We ran DFT (r2SCAN) on PbGe3 (I-42d) and found that its average volume per atom is 26.9 Å³/atom.

We ran DFT (r2SCAN) on the (101) Ti₄RuPd surface (P4/mmm) (11.7-Å-thick slab) and found that its nearest-neighbor distance averaged over all atoms is 2.617 angstrom, its film thickness (nucleus to nucleus) is 10.68 angstrom and its shortest interatomic distance is 2.417 angstrom.

When LiAgCuTaTe₄ (P222) is calculated with DFT (r2SCAN), the isotropic shear modulus μ (Hill approximation) is 9.10 GPa, the modulus of elasticity (Hill average) is 23.11 GPa, the highest zone-center phonon frequency of the computed cell is 354.1 cm^-1, the ΔE_mix vs. P4̄2m Ag₂CuTaTe₄ and P4̄2m Li₂CuTaTe₄ is -1.763 meV/atom, the Poisson's ratio (Voigt–Reuss–Hill average) is 0.270 and the aggregate compressional wave velocity VP is 2.250 km/s.

We ran DFT (PBEsol) on arsenic incorporated on the phosphorus sublattice (AsP) (site 5 of 7) in Ga₂Al₅P₇ (R3m) (1 out of 21) and found that its calculated widest DOS gap near the Fermi level EF is 1.398 eV and its calculated HOMO-LUMO energy gap ΔEHL is 1.398 eV.

When lead incorporated on the niobium sublattice (Pb_Nb) (site 2 of 2) in Ta₂Nb₃VN₆ (P6̄m2) (1 out of 12) is calculated with DFT (PBEsol), the DOS within ~0.4 eV of EF is 0.300 states/eV per atom.

When Nb₂IrPd (P4/mmm) is calculated with DFT (PBEsol), the DOS within ~0.2 eV of EF is 0.780 states/eV per atom, the mean Fermi velocity ⟨vF⟩ is 5.190 10⁵ m/s, the isotropic shear modulus μ (Hill approximation) is 103.3 GPa, the modulus of elasticity (Hill average) is 271.1 GPa, the elastic constant C11 is 434.6 GPa and the elastic constant C12 is 114.7 GPa.

When TiMo₂Si₆ (C222) is calculated with DFT (r2SCAN), the volumetric mass density is 5.578 g/cm3, the nearest-neighbor distance averaged over all atoms is 2.515 angstrom, the unit cell dimension a is 4.676 angstrom, the b is 8.048 angstrom, the cell parameter along the c axis is 6.459 angstrom and the avg. distance from Si to its 10 NNs is 2.629 angstrom.

We ran sX-LDA on the (112̄0) MgPb₂SSe₂ surface (P3m1) (6.1-Å-thick slab) and found that its calculated direct band gap is 1.204 eV.

We ran DFT (r2SCAN) on thallium incorporated on the indium sublattice (TlIn) in Mg₇In₂Ga₂ (C2/m) (1 out of 6) and found that its DOS within ~0.4 eV of EF is 0.333 states/eV per atom.

When Mg substituting for In (next to 4 Sb) in InAlPSb (R3m) (1 in 8) is calculated with DFT (r2SCAN), the energy of substitution is -0.54 eV.

We ran DFT (r2SCAN) on the (010) Ga₂NP surface (Cm) (5.3-Å-thick slab) and found that its surface energy γ is 0.87 J m⁻².

We ran hybrid DFT (HSE06) on zinc incorporated on the aluminum sublattice (ZnAl) in Ta₂WAl (P4/mmm) (1 out of 8) and found that its energy of substitution is 0.56 eV.

When the (100) β-NaFeO2-type magnesium tin nitride surface (14.8-Å-thick slab) is calculated with HISS, the calculated direct band gap is 1.888 eV. Experimentally, bulk MgSnN2 (alloy, Fm-3m) has a band gap of 2.3 eV.

We ran DFT (PBEsol) on a neutral nickel vacancy defect (VNi) (site 1 of 4) in La₃ScNi₈ (Cm) (36-atom supercell, referenced to the pure elements) and found that its defect formation enthalpy ΔHf is 1.52 eV.

We ran HSEsol on the (100) surface of VPd7 (I4/mmm) (7.7 Å film) (remark: doubtful: it includes the strain energy of another functional's geometry) and found that its surface energy γ is 1.86 J m⁻².

When niobium incorporated on the tungsten sublattice (NbW) in K₃HWOS₄ (Pmn2₁) (1 out of 4) is calculated with DFT (r2SCAN), the total spin magnetic moment of the cell is 1 μ_B and the maximum spin magnetic moment on a single atom is 0.224 μ_B.

We ran SCAN+rVV10 on mercury incorporated on the gold sublattice (HgAu) in AuNiSb (F4̄3m) (1 out of 8) (remark: doubtful) and found that its energy of substitution is 0.34 eV.

When the (112̄0) Ge₅SSe₃Te surface (R3m) (5.9-Å-thick slab) is calculated with DFT (LDA), the valence band maximum below the vacuum level is 5.33 eV.

When chromium incorporated on the silver sublattice (CrAg) in chalcopyrite silver gallium telluride (1 out of 8) is calculated with hybrid DFT (HSE06), the calculated widest DOS gap near the Fermi level EF is 0.810 eV, the calculated HOMO-LUMO energy gap ΔEHL is 0.810 eV, the total spin magnetic moment of the cell is 5 μ_B and the maximum spin magnetic moment on a single atom is 4.147 μ_B. In experiments on undoped AgGaTe2 (I-42d), the band gap is 1.36 eV.

We ran SG4 on the (100) copper cadmium germanium sulfide surface (I4̄2m) (10.9-Å-thick slab) (remark: doubtful: it includes the strain energy of another functional's geometry) and found that its surface energy γ is 0.76 J m⁻².

When molybdenum incorporated on the niobium sublattice (MoNb) (site 1 of 2) in ZrNb₂WN₄ (P3m1) (1 out of 8) is calculated with hybrid DFT (HSE06), the DOS within ~0.4 eV of EF is 0.228 states/eV per atom.

We ran DFT (r2SCAN) on CaAgCuSi2 (I-4m2) and found that its average volume per atom is 17.6 Å³/atom.

We ran r²SCAN+rVV10 on the (110) SrCa₂Zn₃ surface (P4/mmm) (5.2-Å-thick slab) and found that its workfunction is 3.03 eV.

When a neutral strontium vacancy defect (VSr) in strontium hafnate (R3̄) (30-site supercell) is calculated with DFT (r2SCAN) (remark: doubtful), the total spin magnetic moment of the cell is 1.997 μ_B.